DFT results

Q: What does GGA-PBE give for TiSr2N2I2 [#139] (at a pressure of 10 GPa)?
A: The volume is 20 Å³ per atom.

Task: estimate the PW91 result for RuTiO3 [#161] (at a pressure of 5 GPa).
Answer: hole mass (harmonic mean over directions) 0.803 m_e

Q: What does GGA-PBEsol give for Mo2CrTi3N6 [#174] ((0001) in-plane biaxial strain of +1.5%, no out-of-plane cell relaxation)?
A: The mean distance to the nearest neighbour is 2.008 Å, the shortest distance from Cr to its first shell of neighbours is 2.060 Å and the longest distance from Cr to its first shell of neighbours is 2.060 Å.

Q: What does r2SCAN+D3(BJ) give for PbSiAs2 [#160] (at a pressure of 1.5 GPa)?
A: The lattice constant a is 3.833 Å, the lattice constant c is 25.69 Å, the density is 5.868 g/cm³, the mean distance to the nearest neighbour is 2.429 Å, the shortest distance from As to its first shell of neighbours is 2.290 Å and the longest distance from As to its first shell of neighbours is 2.433 Å.

Q: What does GFN1-xTB (tight binding) give for a nanosheet of ordered W0.5Mo0.5S2 (+1% in-plane uniaxial strain perpendicular to the shortest lattice vector)?
A: The lowest optical phonon at the zone centre (negative if imaginary) is 115.5 cm⁻¹.

Q: What does GGA-PBE give for IrFe [#166]?
A: The calculated band gap is 0.0 eV.

Q: What does GGA-PBEsol give for a nanosheet of ordered Sn0.5Ge0.5S0.5Se0.5 (remark: doubtful: the k-points may have missed a band edge, or a crossing of bands)?
A: The calculated band gap is 0.8 eV.

When TaN (ε, hexagonal, P-62m) is measured, the band gap is 0 eV (a metal, no gap).
Q: What does PW91 give for zinc-blende tantalum nitride?
A: The calculated band gap is 0.0 eV.

Task: estimate the GGA-PBE result for InGaO3 [C2/m].
Answer: mean electron effective mass 0.18 electron masses

Q: What does PBE+U give for Ni2Mn5VO12 [C2/m]?
A: The net magnetic moment is 1.2 μB per atom.

As measured, Ge3N4 (Fd-3m) has a highest zone-centre phonon of 856 cm⁻¹ (powder, Raman spectroscopy).
Task: estimate the GGA-PBEsol result for Ge3N4 (germanium nitride) [#220] (remark: without LO-TO splitting).
Answer: highest zone-center phonon frequency 834 cm⁻¹

As measured, RuTi (Pm-3m) at ambient pressure has a = 3.06 Å.
Task: estimate the GGA-PBEsol result for B2 RuTi [#221] (at a pressure of 2.5 GPa).
Answer: lattice constant a 3.034 Å, density 8.856 g/cm³, mean distance to the nearest neighbour 2.627 Å, shortest distance from Ti to its first shell of neighbours 2.627 Å, longest distance from Ti to its first shell of neighbours 2.627 Å and change in volume -1.046 %

Task: estimate the GGA-PBEsol result for ZrTiSi2 [Pmn21] (-2.4% biaxial strain in the (001) plane).
Answer: density of states within about 0.2 eV of the Fermi level 0.315 states/eV per atom

Experimentally, Ga2Y (P6/mmm) has a volume of 21.10 Å³/atom (diffraction).
Q: What does DFT-LDA give for Ga2Y [#191]?
A: The volume is 20 Å³ per atom.

Q: What does r²SCAN give for ordered In1.5Ga0.5O3 [#146] (+2% biaxial strain parallel to (0001))?
A: The calculated smallest direct gap is 1.944 eV.

Q: What does PET-OMat-S+D3(BJ) (machine-learned potential) give for orthorhombic silicon diselenide ((100) in-plane biaxial strain of +3%, no out-of-plane cell relaxation)?
A: The energy relative to the unstrained cell is 8.392 meV/atom and the mean in-plane stress, positive in tension is 1.528 GPa.

Task: estimate the GFN1-xTB (tight binding) result for Al4Ga3As7 [#160] (ordering with R3m symmetry, 29% of pairs unlike).
Answer: shear modulus (Hill average) 28.78 GPa, Young's modulus (Hill average) 74.86 GPa, elastic constant C11 106.7 GPa, elastic constant C12 43.70 GPa, elastic constant C13 37.52 GPa and elastic constant C33 112.1 GPa

Q: What does PBE+D3(BJ) give for ordered Sn0.5Ge0.5 [#186] (remark: doubtful: it includes the strain energy of another functional's geometry)?
A: The energy relative to the I-4m2 structure is -47.50 meV/atom.

Task: estimate the GGA-PBEsol result for PbSi3C2Ge2 [#156] (at a pressure of 15 GPa).
Answer: lattice constant a 3.049 Å, lattice constant c 14.17 Å, density 6.709 g/cm³, mean distance to the nearest neighbour 2.097 Å and mean distance from the Pb site to its 10 nearest neighbours 3.029 Å

Task: estimate the GGA-PBEsol result for SiGeP2O [#4].
Answer: mean electron effective mass 0.35 electron masses

Q: What does DFT-LDA give for Mn2YGeC [#63] (NM calculation)?
A: The density of states within about 0.4 eV of the Fermi level is 0.959 states/eV per atom.

Task: estimate the r²SCAN result for ordered CoNiSi0.5Ge0.5 [#187].
Answer: density of states within about 0.2 eV of the Fermi level 0.683 states/eV per atom

Experimentally, WSSe (alloy, P63/mmc) has an optical gap of 1.77 eV (1 layer, micro-photoluminescence peak).
Task: estimate the GFN1-xTB (tight binding) result for WSSe [#160] (at a pressure of 1 GPa).
Answer: calculated smallest direct gap 2.187 eV

Task: estimate the MACE-MPA-0 (machine-learned potential) result for TaNbP2 [Imm2] (-1% uniaxial strain along [010]).
Answer: energy relative to the unstrained cell 1.501 meV/atom and uniaxial stress, positive in tension -3.124 GPa